## Fe2CoNi (space group Fm-3m), at 3 GPa
GGA-PBEsol results
density of states within about 0.2 eV of the Fermi level: 1.450 states/eV per atom
mean Fermi velocity: 2.001 10⁵ m/s
spin polarisation near the Fermi level: -79.61 %
largest spin moment on one atom: 2.667 μB

## KScHf2O6 (space group P4/mmm)
MACE-MPA-0+D3(BJ) (machine-learned potential) results
remark: without LO-TO splitting
highest zone-center phonon: 872 cm⁻¹

## wurtzite indium monophosphide
GGA-PBE results
bulk modulus: 60 GPa
lab value: InP (F-43m): bulk modulus 71.1 GPa

## In2AlAs3 (space group P3m1)
PBE+D3(BJ) results
volume: 26.6 Å³ per atom

## Pt (platinum) (space group Fm-3m)
GGA-PBEsol results
density of states within about 0.2 eV of the Fermi level: 1.781 states/eV per atom
mean Fermi velocity: 4.320 10⁵ m/s
shear modulus (Hill average): 63.31 GPa
Young's modulus (Hill average): 176.8 GPa
elastic constant C11: 350.8 GPa
elastic constant C12: 251.8 GPa
lab value: shear modulus 61 GPa (fcc), Young's modulus 171 GPa (face-centered cubic), C11 347 GPa (cubic, single crystal, 298 K), C12 251 GPa (cubic, single crystal, 298 K)

## Al5ZnO8 (space group F-43m), on the lattice of Fe5ZnO8
GGA-PBEsol results
density of states within about 0.4 eV of the Fermi level: 0.088 states/eV per atom

## Ti3Nb3C2N4 (space group P3m1)
DFT-LDA results
volume: 9.9 Å³ per atom

## VNb2CN2 (space group P-6m2)
MACE-MPA-0 (machine-learned potential) results
formation energy: -0.65 eV per atom

## TaNb2AsO10 (space group Pm), external pressure of 12 GPa
GGA-PBEsol results
electron effective mass: 0.77 electron masses

## EuPt2B2 (space group C2/c)
PBE+U results
magnetic moment: 1.40 μB per atom

## Al4TeSeS2 (space group P3m1), +3% uniaxial strain along [11-20], other dimensions held
MACE-MPA-0+D3(BJ) (machine-learned potential) results
energy relative to the unstrained cell: 4.370 meV/atom
uniaxial stress, positive in tension: 1.840 GPa

## ScZnTlC2 (space group P-4m2), on the lattice of ScZnInC2
GGA-PBEsol results
mean distance to the nearest neighbour: 2.226 Å
mean distance from the Tl site to its 6 nearest neighbours: 2.512 Å

## purple plague (gold dialuminide)
r²SCAN results
volume: 18.0 Å³ per atom
lab value: volume 18.00 Å³/atom (diffraction)

## R8 Si (space group R-3)
GGA-PBE results
energy relative to the diamond structure: 159.4 meV/atom

## Zr4PtZn (space group C2/m), uniaxially strained by +3% along [100]
GGA-PBEsol results
lattice constant a: 11.66 Å
lattice constant b: 3.267 Å
lattice constant c: 6.457 Å
density: 8.789 g/cm³
mean distance to the nearest neighbour: 2.879 Å
shortest distance from Zr to its first shell of neighbours: 2.869 Å

## Al2Ga4P3As3 (space group P1), uniaxially strained by -3% along [010]
r²SCAN results
longest distance from As to its first shell of neighbours: 2.450 Å
mean transverse strain: 0.716 %

## TaNbP2 (space group Imm2)
DFT-LDA results
remark: doubtful: it includes the strain energy of another functional's geometry
energy relative to the C2 order: -0.297 meV/atom

## zinc-blende aluminium nitride, (110) biaxial strain, ε = -0.8%
GGA-PBE results
density: 3.233 g/cm³
mean distance to the nearest neighbour: 1.895 Å
shortest distance from N to its first shell of neighbours: 1.895 Å
longest distance from N to its first shell of neighbours: 1.901 Å
strain normal to the (110) plane: 0.393 %
lab value: unstrained AlN (2H, P63mc): density 3.26 g/cm³

## Hf2Ag (space group Cmmm)
PET-OMat-S (machine-learned potential) results
volume: 20.3 Å³ per atom

## VHfSSe3 (space group P3m1)
PBE+D3(BJ) results
volume: 21.0 Å³ per atom

## In6Sn (space group C2/m), (001) biaxial strain, ε = -1.5%
GGA-PBEsol results
remark: doubtful
energy relative to the unstrained cell: 3.437 meV/atom

## Bi2SbTe3 (space group P3m1), uniaxially strained by +1.2% along [1-100]
PBE+D3(BJ) results
volume: 32.9 Å³ per atom

## YScInN3 (space group P3m1), (10-10) biaxial strain, ε = -1.6%
PET-OMat-S (machine-learned potential) results
volume: 12.8 Å³ per atom

## HfN (space group P63/mmc), started as P63/mmc
GGA-PBE results
density of states within about 0.2 eV of the Fermi level: 0.240 states/eV per atom
mean Fermi velocity: 7.286 10⁵ m/s

## Na4CdTl3 (space group P-4m2), -2% biaxial strain in the (100) plane
PET-OMAD-S (machine-learned potential) results
volume: 24.4 Å³ per atom

## WSSe (space group P-6m2), (0001) biaxial strain, ε = -2%
vdW-DF-cx results
energy relative to the unstrained cell: 13.47 meV/atom
mean in-plane stress, positive in tension: -5.890 GPa

## 6H-carborundum (space group P63mc), starting from P63mc structure 2
GGA-PBE results
energy relative to the P3m1 structure: -0.14 meV/atom

## PtCu4Al2 (space group R3m), uniaxially strained by +1.6% along [0001]
TPSS results
density of states within about 0.2 eV of the Fermi level: 0.333 states/eV per atom

## NbWCSi (space group P4/mmm)
GGA-PBEsol results
density of states within about 0.2 eV of the Fermi level: 0.601 states/eV per atom
mean Fermi velocity: 5.367 10⁵ m/s

## thortveitite-type cadmium diarsenate
GGA-PBEsol results
remark: without LO-TO splitting
highest zone-center phonon: 908 cm⁻¹

## Mo2Al (space group Fm-3m)
GGA-PBE results
remark: doubtful: it includes the strain energy of another functional's geometry
formation energy: 0.86 eV per atom

## ordered Sc0.5In0.5N (space group R-3m), (0001) biaxial strain, ε = -1%
LAK results
volume: 12.2 Å³ per atom